| formula | symmetry | case | theory | result | expt. |
|---|---|---|---|---|---|
| CdHgS2 | R-3m | - | r2SCAN | lattice constant a 4.107 Å; lattice constant c 21.79 Å | - |
| 2H-silver aluminate | - | O-site Se, 1 of 16 replaced | r2SCAN | lattice constant a 2.912 Å; lattice constant c 12.67 Å; mean distance from the doped site to its 4 nearest neighbours 2.370 Å; change in volume per atom 5.755 % | - |
| CdSe (cadmium selenide) | Fm-3m | Se-site Sn, 1 of 16 replaced | PBEsol | lattice constant a 5.665 Å; mean distance from the doped site to its 6 nearest neighbours 2.944 Å; change in volume per atom 1.284 % | - |
| Al2PSb | Cm | Sb-site As (site 1 of 3), 5.56% As doping | HSE06 | lattice constant a 13.59 Å; lattice constant b 4.100 Å; lattice constant c 11.60 Å; mean distance from the doped site to its 4 nearest neighbours 2.471 Å; change in volume per atom -0.679 % | - |
| Si5C7 | Pm | Sn substituting for Si (site 5 of 5), 1 in 20 | r2SCAN | lattice constant a 5.338 Å; lattice constant b 3.033 Å; lattice constant c 7.539 Å; mean distance from the doped site to its 3 nearest neighbours 2.083 Å; change in volume per atom 1.982 % | - |
| Ni3Pt4Mo | C2/m | - | r2SCAN | lattice constant a 5.406 Å; lattice constant b 5.418 Å; lattice constant c 7.936 Å | - |
| lithium niobate-type zinc metagermanate | - | Zn-site Hg, 1 of 14 replaced | r2SCAN | lattice constant a 5.040 Å; lattice constant c 13.06 Å; mean distance from the doped site to its 3 nearest neighbours 2.138 Å; change in volume per atom 1.000 % | - |
| Fe2O3 (ferric oxide) | R-3c | O-site F, 16.7% F doping | r2SCAN | lattice constant a 5.146 Å; lattice constant c 13.85 Å; mean distance from the doped site to its 4 nearest neighbours 2.202 Å; change in volume per atom 22.23 % | - |
| Ga7AlP2Sb6 | R3m | Sn substituting for Ga (site 1 of 7), 3.57% Sn | r2SCAN | lattice constant a 4.245 Å; lattice constant c 83.03 Å; mean distance from the doped site to its 4 nearest neighbours 2.796 Å; change in volume per atom 1.123 % | - |
| Ga6Pt4Ca | P-6m2 | Ga-site Al (5-fold site), 1 of 18 replaced | r2SCAN | lattice constant a 7.417 Å; lattice constant c 3.928 Å; mean distance from the doped site to its 5 nearest neighbours 2.578 Å; change in volume per atom -0.150 % | - |
| Ir5Ta | Cmmm | - | r2SCAN | lattice constant a 3.883 Å; lattice constant b 11.64 Å; lattice constant c 3.891 Å | - |
| Ag3Te | I4/mmm | - | r2SCAN | lattice constant a 4.334 Å; lattice constant c 17.73 Å; density 8.996 g/cm³; mean distance to the nearest neighbour 2.899 Å; shortest distance between two atoms 2.855 Å | - |
| NiCo14Ir | P4/mmm | Co-site Ga (site 5 of 5), 1 of 28 replaced | r2SCAN | lattice constant a 5.024 Å; lattice constant c 7.101 Å; mean distance from the doped site to its 12 nearest neighbours 2.552 Å; change in volume per atom 0.749 % | - |
| HfZrO | P2/m | - | r2SCAN | lattice constant a 5.173 Å; lattice constant b 3.233 Å; lattice constant c 5.601 Å; density 10.13 g/cm³; mean distance to the nearest neighbour 2.308 Å; mean distance from Zr to its 3 nearest neighbours 2.316 Å | - |
| YPt4GaAl2 | R-3m | Zn substituting for Ga, 1 in 4 | r2SCAN | lattice constant a 4.252 Å; lattice constant c 25.84 Å; mean distance from the doped site to its 8 nearest neighbours 2.582 Å; change in volume per atom -0.340 % | - |
| Zn3MnTe4 | P-42m | Te-site Sb, 1 of 16 replaced | PBEsol | lattice constant a 6.073 Å; lattice constant c 6.116 Å; mean distance from the doped site to its 4 nearest neighbours 2.598 Å; change in volume per atom -0.398 % | - |
| ZnPt2IrSc4 | R-3m | Sc-site La (8-fold site), 1 of 16 replaced | r2SCAN | lattice constant a 4.665 Å; lattice constant c 22.95 Å; mean distance from the doped site to its 8 nearest neighbours 3.013 Å; change in volume per atom 2.654 % | - |
| AcFI2 | - | atomically thin sheet | r2SCAN | lattice constant a 4.452 Å; height between the outermost atoms 4.540 Å | - |
| ZrTiSe4 | P2/m | Bi substituting for Ti, 1 in 4 | r2SCAN+D3(BJ) | lattice constant a 6.016 Å; lattice constant b 3.759 Å; lattice constant c 6.492 Å; mean distance from the doped site to its 6 nearest neighbours 2.867 Å; change in volume per atom 3.274 % | - |
| K4SnO4 | P-1 | - | r2SCAN | lattice constant a 6.501 Å; lattice constant b 6.511 Å; lattice constant c 9.752 Å | - |
| Sr3NiIrO6 | R-3c | Al substituting for Ni, 1 in 4 | r2SCAN | lattice constant a 9.571 Å; lattice constant c 11.10 Å; mean distance from the doped site to its 6 nearest neighbours 1.994 Å; change in volume per atom -0.538 % | - |
| AlPt2Mg | I4/mmm | - | r2SCAN | lattice constant a 4.096 Å; lattice constant c 7.040 Å | - |
| Cu2ZnSiS4 | Pmn21 | - | HSE06 | lattice constant a 7.348 Å; lattice constant b 6.475 Å; lattice constant c 6.147 Å; density 3.961 g/cm³; mean distance to the nearest neighbour 2.202 Å; mean distance from Cu to its 4 nearest neighbours 2.320 Å | a = 7.437, b = 6.4, c = 6.139 Å (296 K, diffraction, on the paper's own axes), density 3.94 g/cm³ (orthorhombic wurtz-stannite, observed) |
| FeY2C2 | C2/m | - | r2SCAN | lattice constant a 10.91 Å; lattice constant b 5.066 Å; lattice constant c 6.681 Å | - |